Simulation summary

orthorhombic MgLu<sub>2</sub>O<sub>4</sub> (Imma)
functional: PET-OMAD-S (machine-learned potential)
incompressibility: 94 GPa

tetragonal Y<sub>3</sub>ZnCu<sub>2</sub> (P4/mmm)
functional: HSE06
average DOS within approximately ±0.2 eV of the Fermi level: 0.476 states/eV per atom

TiMoSi (P-62m)
functional: r2SCAN
remark: doubtful: the average over energy may be far from the value at the Fermi level itself, and can even change the other way
average DOS within approximately ±0.2 eV of the Fermi level: 0.861 states/eV per atom

tetragonal MgBeSn<sub>2</sub>As<sub>4</sub> (I-4)
functional: r2SCAN
incompressibility: 61 GPa

monoclinic PtGeSTe (C2/m)
functional: PBEsol
remark: without LO-TO splitting
highest Γ-point phonon frequency: 311 1/cm

monoclinic Ti<sub>2</sub>MoSi<sub>2</sub> (C2/m)
functional: HSE06
volume per atom: 14.6 Å^3/atom

monoclinic CsRb<sub>3</sub>Te<sub>4</sub> (Pm)
functional: DD-r²SCANH
calculated band gap E<sub>g</sub>: 2.22 eV

tetragonal YCoSi (P4/nmm)
functional: PBEsol+DMFT
highest long-lived on-site d-electron moment in the paramagnetic (PM) phase: 0.207 μ_B
largest instantaneous d-shell magnetic moment: 1.395 μ_B
mass enhancement m*/m: 1.150

tetragonal CdInGaTe<sub>4</sub> (I-4)
functional: PBEsol
volume per atom: 32.6 Å^3/atom

orthorhombic Y<sub>2</sub>AlSi<sub>2</sub> (Immm), -1% biaxial strain parallel to (001)
functional: r2SCAN
lattice parameter a: 4.036 Å
unit cell dimension b: 5.653 Å
c-axis lattice parameter: 8.801 Å
crystal density: 4.316 g/cm³
average nearest-neighbor distance ⟨d<sub>NN</sub>⟩: 2.668 Å
shortest Si–neighbor distance in the first coordination shell: 2.385 Å
expt.: Y2AlSi2 (Immm): a = 4.05, b = 5.748, c = 8.663 Å (single crystal, single-crystal X-ray diffraction, on the paper's own axes)

BeCd2ZnS4 (R3m), +2.4% uniaxial strain along [11-20]
functional: PBEsol
remark: without LO-TO splitting
highest Γ-point phonon frequency: 602 1/cm

rhombohedral Ba<sub>2</sub>La<sub>4</sub>SO<sub>7</sub> (R3m), +4.5% biaxial strain parallel to (0001)
functional: GAM
elastic strain energy: 33.04 meV/atom
mean in-plane stress (negative in compression): 5.379 GPa